We ran r2SCAN+D3(BJ)-ATM on Bi-site Hf in tetragonal zircon BiVO4 (1 out of 6) and found that its theoretical widest gap near the Fermi level is 2.529 eV and its theoretical gap between filled and empty levels is 0.000 eV.

We ran LAK on Ga-site Zr in chalcopyrite AgGaS2 in I-42d, tetragonal (25% Zr-doped) and found that its theoretical widest gap near the Fermi level is 1.444 eV and its theoretical gap between filled and empty levels is 0.037 eV. In experiments on undoped AgGaS2 (I-42d), the band gap is 2.7 eV (300 K, thermal gap).

When orthorhombic GeS in Pnma is calculated with rVV10, the theoretical widest gap near the Fermi level is 1.339 eV and the theoretical gap between filled and empty levels is 1.339 eV. As measured, it has a band gap of 1.7 eV (approximate value).

When vanadium-site Ir in alpha-Zn3V2O8 (1 out of 4) is calculated with revPBE0, the theoretical widest gap near the Fermi level is 3.254 eV and the theoretical gap between filled and empty levels is 3.254 eV. In the lab, undoped Zn3V2O8 (Cmce) shows a band gap of 2.96 eV (powder, UV-vis absorption edge with integrating sphere).

We ran CAM-B3LYP on Zn-site In (site 3 of 3) in orthorhombic Zn3S2Se in Cmc21, orthorhombic (8.33% In-doped) and found that its theoretical widest gap near the Fermi level is 2.994 eV and its theoretical gap between filled and empty levels is 0.000 eV.

We ran r2SCAN+rVV10 on Pb-site In in monoclinic PbTi3O7 in P21/m, monoclinic (1 out of 4) and found that its theoretical widest gap near the Fermi level is 2.305 eV and its theoretical gap between filled and empty levels is 0.000 eV.

We ran DD-r2SCANH on Bi substituting for Ca in Ca2Nb2O7 in C2/m (1 in 6) and found that its theoretical widest gap near the Fermi level is 3.527 eV, its theoretical gap between filled and empty levels is 1.413 eV and its net spin moment of the cell is 1 μB. Measurements on undoped Ca2Nb2O7 (phase not stated) find a band gap of 4.3 eV (powder).

We ran HISS on a neutral vanadium antisite on the Zn site in monoclinic Zn2V3O8 in C2/m, monoclinic (supercell of 26 atoms) and found that its theoretical widest gap near the Fermi level is 2.259 eV, its theoretical gap between filled and empty levels is 2.259 eV, its net spin moment of the cell is 9 μB and its largest spin moment on one atom is 1.246 μB.